Hg₁₂Cd₁₁BO₂₄ (space group C2/m)
functional: r²SCAN
volume per atom: 15.2 Å³ per atom

KVSi2O6 (space group C2/c)
functional: r2SCAN+U
calculated smallest direct gap: 1.51 eV

Ti₃Cd intermetallic (space group Pm3̄m), without spin polarization
functional: r2SCAN+rVV10
E_form: 0.04 eV per atom

Sc4In2O9 (space group P-3c1), (0001) surface
functional: the study of adsorption in HSE06 (starting from r2SCAN's structures)
E_ad of F using HSE06: 0.953 eV

Nd5Ge3N (space group P63/mcm)
functional: r²SCAN
B_0: 77 GPa

La₆CoSn₂ intermetallic (space group Fm3̄m)
functional: r²SCAN
remark: another defect is cheaper
minimum anti-site pair energy: 2.26 eV

ordered Mg₀.₅Cd₀.₅S (space group Pmc2₁)
functional: HSE06
calculated bandgap: 3.29 eV

lithium thulium telluride (Li₃Tm₄Te₈) (space group P3̄m1), (0001) facet
functional: r2SCAN+rVV10
surface energy per unit area: 0.38 J m⁻²

Nb2VAlB8 (space group P6/mmm)
functional: r²SCAN
E_form: -0.58 eV per atom

zinc hafnium nitride (ZnHfN₂) (space group P3m1)
functional: HSE06
smallest HSE06 direct gap between the first and second conduction bands near the band edge (up to 5 eV): 1.75 eV

BaAu5 (space group P6/mmm)
functional: r2SCAN+rVV10
net spin moment: 0.00 Bohr magnetons per atom

α-strontium aluminate, (001) facet
functional: r2SCAN+rVV10
remark: from the mean of two faces 1.4 eV apart; about 0.7 eV more on a face of like energy
electron affinity E_ea calculated with a semilocal XC functional: 1.69 eV
ionisation potential from a semi-local functional: 6.58 eV

Dy₂Te₅O₁₃ (space group P1̄)
functional: r2SCAN+rVV10
volume per atom: 15.0 Å³ per atom
expt.: volume = 15.40 Å³/atom (diffraction)

nickel silicide (Ni₅Si₃) (space group P6₃/mcm), H interstitial defect
functional: r²SCAN
binding energy (BE) of one additional H atom: -0.23 eV
volume change on inserting one H atom: 1.9 Å3
Δμ_tot of the cell upon incorporation of a single H atom: 0.00 Bohr magnetons

Y₄NiRh₃ intermetallic (space group Pmmm)
functional: r²SCAN
D_calc: 7.60 g/cm^3
formation energy ΔE_cp relative to the most competing phases: 18 meV atom⁻¹
cohesive energy: 5.41 eV per atom
electronic DOS g(E_F): 0.54 per eV per atom

sodium barium mercury antimonide (Na₂BaHgSb₂) (space group Pmc2₁)
functional: r2SCAN+rVV10
B_0: 30 GPa

CaHgO2 (space group R-3m)
functional: r²SCAN
volume per atom: 17.2 Å³ per atom

SrBiO3 (space group P21/c), (10-1) surface
functional: r²SCAN
surface energy per unit area: 0.73 J m⁻²

chalcopyrite MgSnAs2 (space group I-42d), (110) surface
functional: the study of adsorption in HSE06+D4 (starting from r2SCAN+rVV10's structures)
energy of adsorption of hydrogen from D4-corrected HSE06: -0.11 eV

Ag2ZnGeTe4 (space group I-4)
functional: HSE06
net spin moment: 0.00 Bohr magnetons per atom

N₂S₃O₅ (space group P2₁/c)
functional: r2SCAN+rVV10
E_form: -0.60 eV per atom

barium aluminum titanium oxide (BaAl₂Ti₂O₈) (space group P3̄), (0001) facet
functional: r²SCAN
surface energy per unit area: 0.60 J m⁻²

thallium lead zinc chloride (Tl₂₄PbZn₇Cl₄₀) (space group I4̄m2), (110) facet
functional: r²SCAN
surface energy per unit area: 0.15 J m⁻²

potassium sodium sulfide (KNaS₃) (space group Cmc2₁), S-site P
functional: r2SCAN+rVV10, against HSE06's band edges
min(E_T − E_V, E_C − E_T) for the deepest defect level: 0.49 eV
donor energy level below the bottom of the conduction band: 1.85 eV
dopant acceptor level above the VBM: 1.98 eV